Crystal & Symmetry & Method & Result & measured \\
\hline
Ba2Ag3In & Cm & r2SCAN & density 6.75 g/cm³; energy above competing phases 52 meV/atom; cohesive energy 2.84 eV/atom; states at Fermi level 0.48 per eV per atom & - \\
fcc Y & - & r2SCAN & bulk modulus 38 GPa & Y (P63/mmc): bulk modulus 41.17 GPa (single crystal, ultrasonic pulse-echo elastic constants of Smith and Gjevre) \\